* Pb2Hg2Se3Te [R3m]: r²SCAN formation energy from the elements -0.29 eV per atom
* 3R-TaS2 [R3m], -3% uniaxial strain along [0001]: rVV10 (remark: without LO-TO splitting) highest-frequency Γ mode without LO–TO splitting 390 1/cm; vs measured: unstrained TaS2 (2H, P63/mmc): highest zone-centre phonon 400 cm⁻¹ (Raman spectroscopy)
* WZ InP: r²SCAN0 average volume per atom 25.3 A^3/atom; vs measured: InP (F-43m): volume 25.41 Å³/atom (diffraction)
* RbTaO3 [Pm-3m]: GGA-PBEsol average volume per atom 13.1 A^3/atom; vs measured: RbTaO3 (C2/m): volume 16.53 Å³/atom (diffraction)
* Mg2Zn2OTe3 [Cm]: r²SCAN+D3(BJ)-ATM hole effective mass (harmonic mean over directions) 0.291 m0
* Ag3SO4F [P-43m]: r²SCAN+D4 me* 0.43 m0
* Sn3Ge2SiN8 [R3m], at a pressure of 3 GPa: MS2 calculated energy gap 1.05 eV
* Sc2ZrS4 [Cmmm]: MACE-MPA-0 (machine-learned potential) isotropic shear modulus μ (Hill approximation) 49.62 GPa, E_VRH 122.0 GPa, Poisson's ratio from the Hill-averaged bulk and shear moduli 0.230, polycrystalline longitudinal sound velocity 6.178 km s⁻¹, vt (polycrystal) 3.658 km s⁻¹, elastic Debye temperature θD 446.0 K
* IrPt3Rh4 [R-3m], at a pressure of 3 GPa: PET-OMat-S (machine-learned potential) average volume per atom 14.5 A^3/atom
* w-BN [P63mc], +3.38% shear strain between [1-100] and [11-20]: GGA-PBEsol energy relative to the unstrained structure 8.473 meV atom⁻¹, shearing stress (τ) 13.66 GPa
* SeO3 [R-3c]: r²SCAN density 5.521 g/cm³, avg. NN distance rNN 1.813 Å, cell parameter a 4.650 Å, lattice constant c 12.23 Å, mean Se–neighbor distance (6 nearest neighbors) 1.813 Å; vs measured: SeO3 (P-421c): density 3.44 g/cm³
* Cs2CaBr2I2 [I4/mmm]: GGA-PBEsol bulk modulus B0 15 GPa
* zeta′-Au5Sn: r²SCAN average volume per atom 18.4 A^3/atom; vs measured: volume 17.88 Å³/atom (diffraction)
* SiTeS4 [P2/m]: PET-MAD-S 1.6+D3(BJ) (machine-learned potential) average volume per atom 21.3 A^3/atom
* Ba4Mg2BiAsSb2 [Pm]: HSE calculated energy gap 1.10 eV
* Mg2CdHgTe4 [P3m1]: GGA-PBEsol elastic constant C13 26.41 GPa, elastic constant C33 62.57 GPa, elastic constant C44 10.31 GPa, Poisson's ratio from the Hill-averaged bulk and shear moduli 0.356, polycrystalline longitudinal sound velocity 3.207 km s⁻¹, vt (polycrystal) 1.517 km s⁻¹